| compound | symmetry | system | measured | method | remark | result |
|---|---|---|---|---|---|---|
| chalcopyrite ZnSiAs2 | - | - | - | DFT-PBE | - | me* 0.06 m0 |
| ZnTe | F-43m | +2.25% biaxial strain in the (001) plane, other dimensions held | unstrained ZnTe (zincblende, F-43m): static permittivity = 9.86 (infrared lattice spectra) | DFT-PBEsol | doubtful | total (electronic + ionic) dielectric constant 12.3 |
| ZrHfSiO6 | P2 | at 1.5 GPa | - | DFT-PBEsol | - | mean atomic volume 20.4 Å^3/atom |
| Y2Sc2AlInN6 | P2/m | - | - | MACE-MPA-0 (machine-learned potential) | - | ΔHf -1.25 eV atom⁻¹ |
| TiTaSiGe | Pmm2 | -2% uniaxial strain along [010] | - | PET-OMat-S (machine-learned potential) | - | E_strain 1.613 meV atom⁻¹; applied uniaxial stress (σ > 0 for tension) -1.657 GPa |
| FeNi | Pm-3m | on the lattice of FePd | unstrained Fe0.5Ni0.5 (alloy, Fm-3m): ordered moment = 2.6 μB (for Fe, neutron diffraction and magnetometry) | DFT-PBEsol | - | average DOS within approximately ±0.2 eV of the Fermi level 1.824 states/eV per atom; avg. Fermi velocity vF 2.439 10⁵ m/s; spin polarization near the Fermi level -80.35 %; largest local magnetic moment (spin contribution) 2.974 μB |
| rutile NbO2 | - | - | NbO2 (I41/a): volume = 11.68 Å³/atom (diffraction) | PET-MAD-S 1.6 (machine-learned potential) | - | mean atomic volume 11.8 Å^3/atom |
| FeNbS4 | P-6m2 | no spin | - | DFT (LDA) | - | average DOS within approximately ±0.2 eV of the Fermi level 0.886 states/eV per atom |
| NbW2 | I4/mmm | - | - | DFT-PBE | - | crystal density 15.26 g cm⁻³; mean distance to the closest neighbouring atom 2.771 Å; a 3.217 Å; lattice constant c 9.689 Å; ⟨d⟩ from the Nb site to its 14 NNs 2.980 Å |
| Lu2GaScO6 | P-6m2 | +3% uniaxial strain along [1-100] | - | vdW-DF2 | - | me* 0.88 m0 |
| ScCu3Al2O6 | C2/m | - | - | PBE+U | - | calculated min. direct gap 2.362 eV |
| SnSiGe2 | P-4m2 | -1% biaxial strain in the (001) plane | - | PET-MAD-S 1.6 (machine-learned potential) | - | mean atomic volume 24.6 Å^3/atom |
| In2Ga5AlN8 | Cm | +4.5% biaxial strain in the (100) plane | - | DFT-PBEsol | - | mean atomic volume 13.0 Å^3/atom |
| Tl12NFBr8 | P4/m | - | - | PW91 | doubtful: it includes the strain energy of another functional's geometry | ΔHf -0.74 eV atom⁻¹ |
| LaTiO3 | R-3c | - | LaTiO3 (Pnma): band gap = 0.2 eV (300 K, optical conductivity) | DFT (LDA) | - | calculated bandgap 0.00 eV |
| Ni3Ag3Al2 | R3m | at 20 GPa | - | DFT-PBEsol | - | a 4.097 Å; lattice constant c 20.25 Å; crystal density 9.367 g cm⁻³; mean distance to the closest neighbouring atom 2.443 Å |
| FeYAsS | P4/nmm | spins alternating (110) planes | - | WC | doubtful: it includes the strain energy of another functional's geometry | energy difference E − E(FM start) -137.4 meV per Fe atom |
| WMo3S3Te5 | Pm | - | - | rev-vdW-DF2 | doubtful | me* 0.61 m0 |
| Li2HCl | R-3m | +1% uniaxial strain along [1-100] | - | DFT-PBEsol | - | mean atomic volume 12.8 Å^3/atom |
| PtFe | R-3m | -3% biaxial strain in the (0001) plane | unstrained PtFe (P4/mmm): volume = 13.80 Å³/atom (diffraction) | MEAM (force field) | not the ground state | mean atomic volume 13.2 Å^3/atom |
| delafossite CuAlO2 | R-3m | +0.8% biaxial strain in the (0001) plane | unstrained CuAlO2 (R-3m): volume = 10.04 Å³/atom (diffraction) | DFT-r2SCAN | - | mean atomic volume 10.0 Å^3/atom |
| Y2Sc4InN7 | Cm | -0.75% uniaxial strain along [100] | - | PET-OMAD-S (machine-learned potential) | - | E_strain 0.592 meV atom⁻¹; applied uniaxial stress (σ > 0 for tension) -2.126 GPa |
| AlNbO4 | P2_1/c | - | - | HSE06@PBE | - | calculated min. direct gap 4.148 eV |
| Sc4Fe2InAl | Pmmm | - | - | LAK | - | average DOS within approximately ±0.2 eV of the Fermi level 0.320 states/eV per atom |
| TaVN2 | P4/mmm | on the lattice of TaNbN2 | - | DFT-PBE | doubtful | average DOS within approximately ±0.2 eV of the Fermi level 0.859 states/eV per atom |
| Cr7HgO12 | R-3 | - | - | PBE+U | - | magnetic moment 1.00 μB per atom |
| K2Sn2PSb | P3m1 | - | - | DFT-PBE | - | elastic stiffness c33 34.91 GPa; elastic stiffness c44 13.37 GPa; VRH Poisson's ratio 0.246; isotropic aggregate VP 3.360 km s⁻¹; polycrystalline transverse sound velocity 1.950 km s⁻¹; θD from elastic constants 198.7 K |
| ScVAs2Cl2 | Pm | - | - | r²SCAN+rVV10 | doubtful | hole eff. mass (directional harmonic avg.) 1.306 m0 |
| B82 Ni2In | - | - | - | PW91 | doubtful | average DOS within approximately ±0.2 eV of the Fermi level 0.661 states/eV per atom |
| ZnSnN2 | P-6m2 | - | - | rev-vdW-DF2 | - | mean atomic volume 13.5 Å^3/atom |
| HfTi3Si4 | Pm | +1.5% shear strain between [100] and [010] | - | DFT-PBE | - | average DOS within approximately ±0.4 eV of the Fermi level 0.392 states/eV per atom |
| Co3Pd2Ni3 | Pm | -2% biaxial strain in the (001) plane | - | DFT-PBE | - | average DOS within approximately ±0.2 eV of the Fermi level 1.254 states/eV per atom; spin polarization near the Fermi level -77.35 %; largest local magnetic moment (spin contribution) 1.833 μB; E_strain 11.71 meV atom⁻¹; mean in-plane stress σ∥ (positive = tensile) -7.923 GPa |